Calculated properties

| compound | symmetry | system | functional | remark | result | measured |
|---|---|---|---|---|---|---|
| hexagonal Ce3Ga3Ge2O10S3 | P-62c, No. 190 | - | r²SCAN+D4 | - | magnetization M 0.00 μ_B/atom | - |
| Ag2Nb(S2)(P2S6) | Pnma | - | vdW-DF2 | - | theoretical band gap 1.58 eV | - |
| B2 CoTi | - | - | r²SCAN+D4 | - | magnetization M 0.45 μ_B/atom | - |
| trigonal Ag2RbS4Sb | P3_221, No. 154 | lattice parameters and atomic positions from r2SCAN+rVV10 | LC-ωPBE | - | theoretical band gap 6.62 eV | - |
| monoclinic CoPS3 | C2/m, No. 12 | - | r²SCAN+D4 | - | unit-cell edge length a 5.871 angstrom; length of lattice vector b 10.209 angstrom; unit-cell parameter c 6.641 angstrom; beta 107.40 ° | a = 5.895, b = 10.19 Å (monoclinic layered, single crystal, 160 K, single-crystal neutron diffraction, on the paper's own axes) |
| cubic Eu3Fe5O12 | Ia-3d, No. 230 | - | HSE06 | - | volume 12.2 A^3/atom | volume 12.20 Å³/atom (diffraction) |
| monoclinic B6Ba2H4O13 | P2_1, No. 4 | - | PBE | - | E_f -2.27 eV/atom | - |
| Heusler AlHfNi2 | Fm-3m, No. 225 | - | vdW-DF2 | - | volume 14.9 A^3/atom | - |
| rhombohedral Fe2O4Yb | R-3m, No. 166 | - | RPBE | - | E_f -1.72 eV/atom | - |
| rock-salt PbTe | Fm-3m | - | revTPSS | - | elastic constant C33 118 GPa; elastic constant C44 13.2 GPa; elastic constant C66 13.2 GPa | C44 13.22 GPa (altaite, 298 K) |
| CeRu4P12 | Im-3 | - | B3LYP | - | theoretical band gap 0.53 eV | optical gap 0.2 eV (filled skutterudite, optical) |
| tetragonal ErO4P | I4_1/amd, No. 141 | - | r²SCAN+rVV10 | - | unit-cell edge length a 6.807 angstrom; unit-cell parameter c 5.964 angstrom | a = 6.851, c = 5.997 Å (diffraction) |
| spinel Co2O4Zn | - | after r2SCAN+U structural relaxation | HISS | - | theoretical smallest direct gap 5.20 eV | Co2O4Zn (Fd-3m): band gap 1.3 eV (film, x-ray photoemission and absorption with optical spectroscopy) |
| NdIr2 | Fd-3m | - | PBE0 | - | E_f -0.80 eV/atom | formation enthalpy -202.8 kJ/mol (powder, direct synthesis calorimetry) |
| β-CrK2O4 | - | - | SCAN | without LO-TO splitting | highest-frequency Γ mode without LO–TO splitting 982 cm^-1 | - |
| lawrencite (Cl2Fe) | - | - | r2SCAN | - | E_f -1.10 eV/atom | formation enthalpy -341.8 kJ/mol (298 K, review of thermochemical data) |
| monoclinic B3NaO5 | P2_1/c, No. 14 | - | r²SCANh | - | volume 11.0 A^3/atom | volume 11.12 Å³/atom (diffraction) |
| orthorhombic K4Nb2S11 | Pca2_1, No. 29 | - | PBEsol | - | E_f -0.94 eV/atom | - |
| B1 FLi | - | - | HSEsol | - | ε_inf 1.99 | electronic permittivity 1.92 (rocksalt, long-wavelength electronic) |
| cubic Laves phase GdPt2 | - | - | HSEsol | - | E_f -1.19 eV/atom | formation enthalpy -1.036 eV/atom (powder, direct synthesis calorimetry) |
| orthorhombic AgTe | Pnma, No. 62 | - | OFR2 | - | unit-cell edge length a 19.754 angstrom; length of lattice vector b 8.892 angstrom; unit-cell parameter c 4.673 angstrom | a = 20.1, b = 8.882, c = 4.614 Å (diffraction, on the paper's own axes) |
| hexagonal In3Lu5 | P6_3/mcm, No. 193 | - | RPBE | - | E_f -0.32 eV/atom | - |
| ErFeO3 | Pnma | - | PBEsol | 4f moments left out | spin contribution to the Fe magnetic moment 3.42 Bohr magnetons | ordered moment 4.62 μB (orthorhombic perovskite, powder, for Fe, neutron diffraction) |
| monoclinic CsH2O4P | P2_1/m, No. 11 | - | revPBE+D3 | - | unit-cell edge length a 4.953 angstrom; length of lattice vector b 6.447 angstrom; unit-cell parameter c 7.888 angstrom; beta 107.31 ° | a = 7.907, b = 6.388, c = 4.888 Å (monoclinic, paraelectric room-temperature phase, 300 K, powder X-ray diffraction, on the paper's own axes) |
| trigonal Na2O3S | P-3, No. 147 | - | HSEsol | - | theoretical smallest direct gap 6.70 eV | - |
| cubic Laves phase HoIr2 | - | - | optB88-vdW | - | volume 18.0 A^3/atom | volume 17.51 Å³/atom (diffraction) |
| monoclinic In2Li2Se6Si | Cc, No. 9 | - | r²SCAN+D3 | - | unit-cell edge length a 12.658 angstrom; length of lattice vector b 7.351 angstrom; unit-cell parameter c 12.604 angstrom; beta 109.97 ° | a = 12.621, b = 7.379, c = 12.58 Å (single crystal, 296 K, single-crystal diffraction, on the paper's own axes) |
| monoclinic Co2Na7O6 | C2/c, No. 15 | - | HSEsol | - | unit-cell edge length a 14.411 angstrom; length of lattice vector b 5.709 angstrom; unit-cell parameter c 10.494 angstrom; beta 105.24 ° | - |
| ReB4 | P63/mmc | - | B3LYP | - | E_f -0.14 eV/atom | - |
| LiIO3 | P63 | - | BLYP | - | unit-cell edge length a 5.622 angstrom; unit-cell parameter c 5.454 angstrom | a = 5.48, c = 5.17 Å (E2_3) |
| orthorhombic BaEu2O5Zn | Pnma, No. 62 | - | HSEsol | in its own antiferromagnetic order | magnetization M 0.00 μ_B/atom | - |
| rhombohedral Bi2Te3 | R-3m | on the r2SCAN+rVV10 structure | r²SCAN+rVV10 with independent particles and HSE06's gap | at long wavelengths | optical index n 4.97; birefringence magnitude 0.236 | refractive index 9.2 |